| compound | space group | system | functional | remark | result | observed |
|---|---|---|---|---|---|---|
| PdPtIn2 | Fm-3m | - | DFT-PBEsol | - | mean atomic volume 17.3 Å³/atom | - |
| Ca2BN2I | #166 | - | hybrid DFT (HSE06) | - | calculated energy band gap 3.84 eV | - |
| CsRb2MgBr5 | #71 | -0.75% biaxial strain in the (100) plane | r2SCAN+D3(BJ) | - | mean atomic volume 36.0 Å³/atom | - |
| Ta4Au | #87 | +2% biaxial strain in the (110) plane | DFT-PBEsol | - | calculated energy band gap 0.00 eV | - |
| SrCaZrPbO6 | #146 | - | DFT (r2SCAN) | - | bulk modulus 138 GPa | - |
| HfIrRhIn | #119 | - | DFT (LDA) | - | calculated energy band gap 0.00 eV | - |
| BaCa | P-3m1 | - | hybrid DFT (HSE06) | - | ΔEf 0.06 eV/atom | - |
| HfMoGe | Pnma | +4.5% biaxial strain in the (100) plane, other dimensions held | DFT-PBEsol | without LO-TO splitting | top zone-centre optical mode 257 cm^-1 | - |
| LaRhGe3 | I4mm | on the lattice of LaCoGe3 | hybrid DFT (HSE06) | - | calculated energy band gap 0.00 eV | unstrained LaRhGe3 (I4mm): band gap 0 eV (a metal, no gap) |
| ordered NiGa0.5Al0.5 | #194 | - | DFT (r2SCAN) | - | D(E) averaged from about 0.2 eV below to about 0.2 eV above EF 0.429 states/eV per atom; energy per atom referenced to the Fm-3m structure 51.34 meV per atom | - |
| GeSi9 | Imm2 | on the lattice of SnSi9 | hybrid DFT (HSE06) | - | calculated energy band gap 1.17 eV | - |
| Ti3AlN4 | #221 | - | DFT (r2SCAN) | - | ΔEf -1.73 eV/atom | - |
| MgMn2HgTe4 | #6 | - | BLYP | not the ground state | total magnetic moment per atom 1.25 μB/atom | - |
| NbPt | Pmma | - | DFT (LDA) | - | D(E) averaged from about 0.4 eV below to about 0.4 eV above EF 0.827 states/eV per atom | - |
| TaNbMoAu | #216 | - | PBEsol+SOC | - | D(E) averaged from about 0.2 eV below to about 0.2 eV above EF 0.840 states/eV per atom | - |
| LiIn2SbTe2 | #119 | +1.5% biaxial strain in the (110) plane, other dimensions held | PET-OMAD-S (machine-learned potential) | without LO-TO splitting | top zone-centre optical mode 306 cm^-1 | - |